First-principles data

Task: estimate the r2SCAN meta-GGA result for tetragonal Be$_5$K$_2$H$_{12}$ (P$\bar{4}$, no. 81).
Answer: volume 11.7 Å³/atom

Q: What does r2SCAN+rVV10 give for orthorhombic InK$_3$P$_2$ (Ibam, no. 72)?
A: The volume is 30.8 Å³/atom.

In experiments on KClO4 (Pnma), the volume is 14.80 Å³/atom (120 K, diffraction).
Q: What does r2SCAN meta-GGA give for monoclinic KClO$_4$ (P2$_1$/m, no. 11)?
A: The volume is 15.2 Å³/atom.

Q: What does r2SCAN meta-GGA give for orthorhombic Fe$_2$HfSi$_2$ (Pbcm, no. 57)?
A: The volume is 13.2 Å³/atom.

Q: What does r2SCAN meta-GGA give for MgMnCu4 (F-43m)?
A: The volume is 13.5 Å³/atom.

Q: What does r2SCAN+rVV10 give for La2O2Cl (I4/mmm)?
A: The volume is 22.3 Å³/atom.

Task: estimate the r2SCAN meta-GGA result for tetragonal CoCs$_5$Cl$_4$F$_4$ (P4/mmm, no. 123).
Answer: volume 26.7 Å³/atom

Task: estimate the r2SCAN+rVV10 result for post-perovskite IrNaO$_3$.
Answer: volume 11.0 Å³/atom

Experiment gives CrSrF4 (I4/mcm) a volume of 14.64 Å³/atom (diffraction).
Q: What does r2SCAN+U give for tetragonal CrSrF$_4$ (P4/mmm, no. 123)?
A: The volume is 16.2 Å³/atom.

Q: What does r2SCAN+U give for LiMnSiO4 (Cmcm)?
A: The volume is 9.8 Å³/atom.

Task: estimate the r2SCAN meta-GGA result for tetragonal BeMoZr$_4$Si$_2$ (I4/mcm, no. 140).
Answer: volume 17.6 Å³/atom

Task: estimate the HSE06 hybrid DFT result for rhombohedral BaPoO$_3$ (R3c, no. 161).
Answer: volume 17.7 Å³/atom

Q: What does DFT (PBE) give for orthorhombic AlScCa$_2$O$_5$ (Ima2, no. 46)?
A: The volume is 13.0 Å³/atom.

Task: estimate the r2SCAN+rVV10 result for tetragonal Bi$_2$Ca$_2$Ba$_2$O (I4/mmm, no. 139).
Answer: volume 31.0 Å³/atom

Q: What does r2SCAN+U+rVV10 give for monoclinic MnPO$_4$ (C2/c, no. 15)?
A: The volume is 12.2 Å³/atom.

Task: estimate the r2SCAN meta-GGA result for tetragonal ZnTl$_2$F$_4$ (I4/mmm, no. 139).
Answer: volume 16.8 Å³/atom

Q: What does HSE06 hybrid DFT give for hexagonal Zn$_3$YN$_3$ (P6$_3$/mmc, no. 194)?
A: The volume is 12.3 Å³/atom.

Experiment gives Hg3Te2Cl2 (I213) a volume of 29.01 Å³/atom (diffraction).
Q: What does r2SCAN+rVV10 give for cubic Hg$_3$Te$_2$Cl$_2$ (I2$_1$3, no. 199)?
A: The volume is 28.8 Å³/atom.

Task: estimate the r2SCAN+rVV10 result for rhombohedral ordered LaSb$_{0.5}$As$_{0.5}$ (R$\bar{3}$m, no. 166).
Answer: volume 32.0 Å³/atom

Q: What does r2SCAN meta-GGA give for tetragonal Co$_4$CaSrAs$_4$ (P4/mmm, no. 123)?
A: The volume is 17.2 Å³/atom.

Q: What does r2SCAN+U give for orthorhombic VCoO$_3$ (Cmcm, no. 63)?
A: The volume is 14.1 Å³/atom.

Q: What does r2SCAN meta-GGA give for cubic Ir$_2$WLi (Fm$\bar{3}$m, no. 225)?
A: The volume is 13.9 Å³/atom.

Q: What does DFT (PBE) give for LiPbBO3 (P3)?
A: The volume is 16.1 Å³/atom.

Q: What does r2SCAN+rVV10 give for monoclinic InBi$_2$O$_2$F$_5$ (Cm, no. 8)?
A: The volume is 13.8 Å³/atom.